Crystal & Space group & System & expt. & Functional & Remark & Result \\
\hline
cobalt(II) metavanadate & C2/m & - & - & PBEsol+DMFT & - & computed E$_g$ 1.88 eV \\
NiAu$_4$Ag & P4/mmm & +4.5% shear, axes [100] and [001] & - & PBEsol & - & near-Fermi-level density of states (DOS, window half-width ≈ 0.2 eV) 0.467 states/eV per atom; E$_{strain}$ 5.527 meV atom⁻¹; τ 2.521 GPa \\
Ag$_2$CuPSe$_4$ & I$\bar{4}$ & - & - & SCAN0 & - & atomic volume 23.0 Å^3/atom \\
MgCu$_4$P$_2$ & P4$_2$/mnm & - & - & HSE06 & - & atomic volume 13.9 Å^3/atom \\
dicalcium diarsenate & C2/m & in the unit cell of Ca$_2$Ta$_2$O$_7$ & - & mBEEF & - & computed E$_g$ 3.66 eV \\
RuCuGa$_2$ & P4/mmm & - & - & LDA & - & near-Fermi-level density of states (DOS, window half-width ≈ 0.2 eV) 0.492 states/eV per atom; avg. Fermi velocity v$_F$ 5.349 10⁵ m/s \\
Gd2Si2O7 & C2/m & -0.75% biaxial strain in the (100) plane & unstrained Gd2Si2O7 (P-1): volume = 12.29 Å³/atom (diffraction) & r2SCAN & - & atomic volume 13.3 Å^3/atom \\
Nb4SiCN2 & Pmm2 & - & - & rMS-RPBEl & doubtful: the average over energy may be far from the value at the Fermi level itself, and can even change the other way & near-Fermi-level density of states (DOS, window half-width ≈ 0.2 eV) 0.398 states/eV per atom \\
HfZrPtSe$_6$ & P3m1 & (0001) in-plane biaxial strain of +1% & - & HSE06 & - & computed E$_g$ 0.56 eV \\
TlHfS$_2$Cl & P2$_1$/m & uniaxial strain ∥ [010]: +1.5% & - & r2SCAN & - & cell length a 8.387 angstrom; unit-cell parameter b 3.754 angstrom; cell parameter along the c axis 8.839 angstrom; crystal density 5.970 g/cm3; average nearest-neighbor distance 2.632 angstrom; distance from sulfur to the closest atom in its first coordination shell 2.511 angstrom \\
HfNb$_3$PdIn & P1 & - & - & PBEsol & doubtful: the cell and its end members may not have kept one structure & E$_{mix}$ (ref. Nb$_4$PdIn and Hf$_4$PdIn, both Cmmm) 29.60 meV atom⁻¹ \\
1T-TiSe2 & P-3m1 & - & - & HSE06 & - & near-Fermi-level density of states (DOS, window half-width ≈ 0.2 eV) 0.091 states/eV per atom \\